[DFT (PBE)] O6Si2Sn (C222): unit-cell parameter a = 5.239 angstrom, unit cell dimension b = 9.621 angstrom, cell length c = 5.913 angstrom, mass density = 3.018 g/cm³, mean nearest-neighbor separation = 1.661 angstrom, shortest Sn–neighbor distance in the first coordination shell = 1.944 angstrom
[r2SCAN+rVV10] AuIn4 (C2/m), +0.8% uniaxial strain along [010]: density of states within about 0.2 eV of the Fermi energy = 0.381 states/eV per atom
[MACE-MPA-0 (machine-learned potential)] AlAsGaSb (P3m1), at 1 GPa: average volume per atom = 26.1 Å3/atom
[DFT (PBE)] cubic perovskite O3SnSr, +2% uniaxial strain along [001], other dimensions held: strain energy = 4.115 meV atom⁻¹, uniaxial stress (+ tensile, − compressive) = 4.946 GPa
[DFT (PBE)] HfO6Ti2 (C2): average volume per atom = 21.2 Å3/atom
[DFT (PBE)] N6W5 (P63/mcm), on the lattice of Nb5N6: mean nearest-neighbor separation = 2.151 angstrom, mean W-site bond distance (CN = 6) = 2.167 angstrom
[DFT (r2SCAN)] PbCaZr2O6 (P4/mmm): formation energy per atom = -3.08 eV atom⁻¹
[TPSS] A15 GeV3 (Pm-3n), +3% uniaxial strain along [111]: theoretical band gap = 0.00 eV [measured: unstrained GeV3 (A15, Pm-3n): band gap = 0 eV (a metal, no gap)]
[PBE+U] MnNi2V3O9 (Cmc21): average volume per atom = 10.6 Å3/atom
[vdW-DF-C09] InNbC2 (P63mc), +1.2% biaxial strain in the (11-20) plane (remark: doubtful): electron band mass = 0.74 m_e
[DFT (PBEsol)] CuGaS2 (P4/mmm), +3% uniaxial strain along [001] (remark: doubtful): lowest ω_opt(Γ) (< 0 if imaginary) = 31.31 cm^-1
[DFT (r2SCAN)] AuCa2N (Fm-3m), at 10 GPa: average volume per atom = 16.9 Å3/atom [measured: AuCa2N (Cmcm) at ambient pressure: volume = 19.89 Å³/atom (diffraction)]
[DFT (PBE)] HfO6Sn2 (P-3m1): mass density = 8.441 g/cm³, mean nearest-neighbor separation = 2.197 angstrom, unit-cell parameter a = 3.564 angstrom, mean Sn-site bond distance (CN = 8) = 2.221 angstrom
[DFT (PBE)] Co3Mn3Sn2 (Amm2), -2% biaxial strain in the (001) plane: density of states within about 0.2 eV of the Fermi energy = 1.163 states/eV per atom, spin polarization P close to the Fermi level = -32.47 %, maximum site-projected spin moment = 2.289 μ_B, strain energy = 6.604 meV atom⁻¹, mean biaxial stress (tension positive) = -3.359 GPa
[DFT (PBEsol)] Cs2Pt3S2Se2 (Fmm2), -3% uniaxial strain along [100]: average volume per atom = 27.3 Å3/atom
[DFT (PBE)] CdHgTe5Zn3 (Cm), Cm order with 67% unlike pairs (remark: doubtful: it includes the strain energy of another functional's geometry): relative energy vs. the Cm ordering with 33% heteroatomic pairs = -0.099 meV atom⁻¹
[MACE-MPA-0 (machine-learned potential)] Co7Mo3W3 (R3m): elastic stiffness constant C44 = 84.89 GPa
[DFT-LDA] HfW3Mo2N6 (C2/m): theoretical band gap = 0.00 eV
[DFT (PBEsol)] Ga3AlP3As (Cm), +3% uniaxial strain along [010], other dimensions held: harmonic mean of the directional hole effective masses = 0.194 m_e, strain energy = 8.247 meV atom⁻¹, uniaxial stress (+ tensile, − compressive) = 4.337 GPa
[PET-OMAD-S (machine-learned potential)] polarite (BiPd), +1% biaxial strain in the (001) plane: average volume per atom = 21.0 Å3/atom [measured: unstrained BiPd (Cmc21): volume = 20.90 Å³/atom (diffraction)]
[DFT (PBE)] Co2PdPt (Cmmm), spins alternating (010) planes: net magnetization = 0.00 μ_B/atom
[DFT (PBEsol)] Cd4SeTe3 (P-4m2), on the lattice of Hg4SeTe3: bulk modulus = 41 GPa
[DFT (r2SCAN)] BNiO3Rb (P212121): maximum site-projected spin moment = 1.640 μ_B
[rigid-ion Morse (force field)] Ge3O8Si (P2/m), -0.8% uniaxial strain along [001]: strain energy = 0.623 meV atom⁻¹, uniaxial stress (+ tensile, − compressive) = -2.790 GPa